Computed values

1. NiPt [Pm-3m, No. 221]: GGA-PBEsol formation energy from the elements 0.0 eV atom⁻¹ [expt.: NiPt (P4/mmm): formation enthalpy = -19 kJ/mol (298 K, calorimetry)]